DFT results

| Crystal | Space group | System | Functional | Cell volume per atom [Å³ per atom] | experiment |
|---|---|---|---|---|---|
| orthorhombic Pb3CaO4 | Cmmm | - | WC | 17 | - |
| trigonal Pb3Cd3SSe5 | P3m1 | - | DFT (PBEsol) | 32 | - |
| tetragonal AgIn5 | I4/mcm | at 3 GPa | r2SCAN meta-GGA | 24 | - |
| tetragonal HfPd9Si2 | P4/mmm | - | PET-MAD-S 1.6 (machine-learned potential) | 15 | - |
| ZnSnSb2 | I-42d | +2.4% uniaxial strain along [110] | HISS | 31 | - |
| cubic PdAl2 | Fm-3m | at 8 GPa | HISS+SOC | 16 | - |
| tetragonal CaPtGa6 | P4/mmm | -1% biaxial strain in the (001) plane | PET-OMAD-S (machine-learned potential) | 19 | - |
| orthorhombic TiRu3Al5 | Imm2 | at 10 GPa | DFT (PBEsol) | 16 | - |
| VRu2Ga | Fm-3m | - | PET-MAD-S 1.6 (machine-learned potential) | 13 | - |
| monoclinic Al2W3Ni | C2 | at 8 GPa | DFT (PBEsol) | 14 | - |
| orthorhombic Lu2NiO4 | Fmmm | - | HSE06 hybrid DFT | 12 | - |
| orthorhombic Ca3SiO | Imma | +1% uniaxial strain along [010] | PET-OMat-S (machine-learned potential) | 21 | unstrained Ca3SiO (Pnma): volume = 20.98 Å³/atom (diffraction) |
| rhombohedral Mg2Be2ZnTe5 | R3m | at 0.5 GPa | DFT (PBEsol) | 22 | - |
| trigonal ZrTa6Nb2 | P-3m1 | - | PET-OMat-S (machine-learned potential) | 19 | - |
| monoclinic ScMo5 | C2/m | - | MACE-MPA-0 (machine-learned potential) | 16 | - |
| monoclinic Y4Sn3Si5 | C2 | - | HSE06 hybrid DFT | 23 | - |
| tetragonal V5Mo2 | I4/mmm | - | DFT (PBEsol) | 14 | - |
| Ga2Ti2O7 | C2/m | - | r2SCAN meta-GGA | 12 | - |
| tetragonal Mg3Y4Ga | P4/mmm | +1.5% biaxial strain in the (001) plane | PET-OMat-S (machine-learned potential) | 26 | - |
| hexagonal ScTiSnN | P-6m2 | - | MACE-MPA-0 (machine-learned potential) | 16 | - |
| orthorhombic TiGe2 (titanium digermanide) | Pnma | - | PET-MAD-S 1.6 (machine-learned potential) | 16 | TiGe2 (Fddd): volume = 15.97 Å³/atom (diffraction) |
| Cs2O | Pnma | - | DFT (PBEsol) | 30 | Cs2O (R-3m): volume = 33.10 Å³/atom (diffraction) |
| tetragonal MgSc2Ir | P4/mmm | - | OFR2 | 20 | - |
| tetragonal MgHfO3 (magnesium hafnate) | P4mm | - | DFT (PBEsol) | 13 | - |
| rhombohedral La5Y3Sb8 | R-3m | +0.75% biaxial strain in the (0001) plane | DFT (PBEsol) | 32 | - |
| tetragonal Sc5PSe4 | I4/m | - | DFT (PBEsol) | 19 | - |
| monoclinic Sr2Cu2TiSe5 | C2/m | - | DFT (PBEsol) | 22 | - |
| rhombohedral Cu3Se2 | R32 | at 4 GPa | r2SCAN+SOC | 16 | Cu3Se2 (P-421m) at ambient pressure: volume = 17.56 Å³/atom (diffraction) |
| monoclinic BaRuO3 (barium ruthenium trioxide) | P21/m | - | HSEsol | 13 | BaRuO3 (R-3m): volume = 13.78 Å³/atom (diffraction) |
| monoclinic KMgPO4 (magnesium potassium phosphate) | P21/c | - | SG4 | 15 | - |
| monoclinic Nb2BiS6 | C2/m | - | DFT (PBEsol) | 23 | - |
| orthorhombic CaSe2 | Pnnm | - | PET-OMAD-S (machine-learned potential) | 28 | - |